| Compound | Space group | experiment | Theory | Remark | Result |
|---|---|---|---|---|---|
| O1-NiO2 | - | - | r²SCAN+U+rVV10 | - | calculated E_gap 1.49 eV |
| HgInAlS4 | I-4 | - | HSE | - | calculated E_gap 2.56 eV |
| Sr3OI3Cl | P-1 | - | r²SCAN | - | ΔHf -2.39 eV/atom |
| Ga3Mg5 | C2/m | - | r²SCAN, for the best-conducting or the mean polarisation | - | energy of the lowest-lying plasmon mode for the most conducting or the mean polarization 13.00 eV |
| YB3O6 | C2 | - | GGA-PBEsol | - | magnetization M 0.00 μB per atom |
| Zn4PTe2I | I-4 | - | DD-RSH-CAM with spin-orbit coupling | - | offset of the lowest direct gap above the band gap calculated with DD-RSH-CAM 0.01 eV |
| CaNbO4H | Pc | - | HSE | - | calculated smallest direct gap 4.29 eV |
| alpha-GaAgO2 | - | - | a fit to the RPA's screening (on r²SCAN's bands) | - | range-separation parameter μ 1.42 Å⁻¹ |
| CuBC4N4 | P-43m | - | r²SCAN | - | electronic contribution to the dielectric constant 3.14 |
| VTlLiCsO4 | Cmc21 | - | HSE | - | calculated E_gap 5.16 eV |
| Hg4Mg5Sb | P4/mmm | - | GGA-PBEsol | - | ΔHf -0.27 eV/atom |
| BeMgS2 | I-42d | - | r²SCAN | without LO-TO splitting | maximum zone-center phonon frequency (no LO-TO splitting) 538 1/cm |
| Cu3Te2 | P-421m | - | r²SCAN | - | ΔHf -0.07 eV/atom |
| NaAuTe | Cmme | NaAuTe (P63/mmc): volume 25.54 Å³/atom (diffraction) | r²SCAN | - | atomic volume 30.9 Å^3/atom |
| D019 Co3Mo | P63/mmc | volume 11.69 Å³/atom (diffraction) | r²SCAN | - | atomic volume 11.5 Å^3/atom |
| AuMgBaK3 | P4/nmm | - | r²SCAN | - | magnetization M 0.07 μB per atom |